{"compound": "monoclinic HfO₂", "experiment": "volume 11.53 Å³/atom (diffraction)", "method": "PET-OMAD-S (machine-learned potential)", "volume [Å³/atom]": 11.3}
{"compound": "Ti₄MnAu₃", "space_group": "P4/mmm, #123", "method": "DFT (LDA)", "remark": "doubtful", "volume [Å³/atom]": 15.0}
{"compound": "O", "space_group": "C2/m, #12", "system": "at 6 GPa", "method": "PET-OMat-S+D3(BJ) (machine-learned potential)", "volume [Å³/atom]": 10.1}
{"compound": "Fe3Ni", "space_group": "P63/mmc", "system": "at 8 GPa", "method": "MACE-MPA-0 (machine-learned potential)", "volume [Å³/atom]": 10.8}
{"compound": "Sr₂PbO₄", "space_group": "Cmce, #64", "experiment": "Sr2PbO4 (Pbam): volume 15.47 Å³/atom (diffraction)", "method": "TM", "volume [Å³/atom]": 16.3}
{"compound": "ZnIn₂GeO₆", "space_group": "R3, #146", "system": "-1.6% uniaxial strain along [0001]", "method": "MACE-MPA-0+D3(BJ) (machine-learned potential)", "volume [Å³/atom]": 11.3}
{"compound": "NbMnFe", "space_group": "Imma, #74", "method": "DFT-PBEsol", "volume [Å³/atom]": 12.5}
{"compound": "Cu₂AuTe₆", "space_group": "P3̄1m, #162", "method": "hybrid DFT (HSE06)", "volume [Å³/atom]": 24.2}
{"compound": "PtCo₃Pd", "space_group": "Imm2, #44", "method": "EAM (force field)", "volume [Å³/atom]": 12.6}
{"compound": "C14H6Mn2O6", "space_group": "P-1", "experiment": "volume 12.14 Å³/atom (150 K, diffraction)", "method": "r²SCAN+rVV10", "volume [Å³/atom]": 11.4}
{"compound": "LaAu₂GeSb", "space_group": "P4/nmm, #129", "method": "DFT-PBEsol", "volume [Å³/atom]": 22.5}
{"compound": "AlGa3PAs2Sb", "space_group": "P1", "method": "DFT (r2SCAN)", "volume [Å³/atom]": 23.6}
{"compound": "Sc₆TeO₁₂", "space_group": "R3̄, #148", "system": "at 12 GPa", "method": "DFT-PBEsol", "volume [Å³/atom]": 10.6}
{"compound": "NaAuF₄", "space_group": "P4/mmm, #123", "experiment": "NaAuF4 (I4/mcm): volume 13.90 Å³/atom (diffraction)", "method": "DFT (r2SCAN)", "volume [Å³/atom]": 19.0}
{"compound": "MgLa3O", "space_group": "Pm-3m", "method": "vdW-DF2", "volume [Å³/atom]": 28.8}
{"compound": "Pt₃Ni₅", "space_group": "I4̄m2, #119", "method": "BEEF-vdW", "volume [Å³/atom]": 13.1}
{"compound": "Ta2Sn3S6Se4", "space_group": "P3m1", "system": "at 0.5 GPa", "method": "r²SCAN+rVV10", "volume [Å³/atom]": 22.5}
{"compound": "Au₄B", "space_group": "R3̄m, #166", "system": "-2.4% biaxial strain in the (0001) plane", "method": "DFT (r2SCAN)", "volume [Å³/atom]": 16.1}
{"compound": "C12H12Br4CuN2", "space_group": "P-1", "system": "at 8 GPa", "experiment": "C12H12Br4CuN2 (P-1) at ambient pressure: volume 12.62 Å³/atom (120 K, diffraction)", "method": "HSE06+D3(BJ)", "remark": "doubtful: the cell isn't fully relaxed", "volume [Å³/atom]": 9.4}
{"compound": "Mn₂AlZn", "space_group": "P4/mmm, #123", "method": "DFT-PBEsol", "volume [Å³/atom]": 12.7}
{"compound": "LiScRhPt", "space_group": "F4̄3m, #216", "method": "DFT-PBEsol", "volume [Å³/atom]": 14.6}
{"compound": "MnFe₂PtNi₂", "space_group": "C2/m, #12", "method": "PET-OMat-S (machine-learned potential)", "volume [Å³/atom]": 12.4}
{"compound": "FeCo3Si2", "space_group": "C2/m", "system": "at 10 GPa", "method": "hybrid DFT (HSE06)", "remark": "doubtful", "volume [Å³/atom]": 10.5}
{"compound": "W₂Si", "space_group": "P3̄1m, #162", "system": "-2% biaxial strain in the (0001) plane", "method": "DFT-PBEsol", "volume [Å³/atom]": 17.4}